Simulation summary

Within PBEsol, the Y-Ga compound YGa2 (P6/mmm, No. 191) is found to have a V/N of 20.2 Å3/atom. Measurements on it find a volume of 21.05 Å³/atom (diffraction).
the Rh-Al compound RhAl3 (Pm-3m, No. 221) was studied in PBEsol, where its V/N equals 14.2 Å3/atom.
Within r2SCAN, the Mg-Pd-Bi compound MgPdBi (F-43m, No. 216) is found to have a N(E) within ~0.2 eV of EF of 0.375 states/eV per atom and a Fermi velocity averaged over the Fermi surface of 8.712 10⁵ m/s.
fluorite-type silicon dioxide was studied in AM05, where its V/N equals 7.8 Å3/atom. Experiment gives SiO2 (P3221) a volume of 12.56 Å³/atom (diffraction).
Within PBEsol, tetragonal lead titanium oxide (P4mm, No. 99) (external pressure of 10 GPa) (remark: without LO-TO splitting) is found to have a highest optical phonon frequency at Γ of 599 1/cm. Experiment gives PbTiO3 (tetragonal perovskite, P4mm) at ambient pressure a highest zone-centre phonon of 626.8 cm⁻¹ (ceramic, 300 K, unpolarised Raman).
Within MACE-MPA-0 (machine-learned potential), δ-AuSn (P63/mmc, No. 194) (external pressure of 4 GPa) is found to have a V/N of 22.7 Å3/atom. When AuSn (P63/mmc) at ambient pressure is measured, the volume is 22.35 Å³/atom (diffraction).
Al4As3P (P-43m, No. 215) was studied in LDA, where its polycrystalline P-wave velocity equals 6.267 km s⁻¹, its transverse elastic wave velocity in the polycrystal equals 3.512 km s⁻¹ and its Debye temperature from elastic constants equals 416.8 K.
B2 ZrRu (Pm-3m) (-3% biaxial strain in the (001) plane) was studied in r2SCAN (remark: doubtful), where its Fermi velocity averaged over the Fermi surface equals 6.561 10⁵ m/s.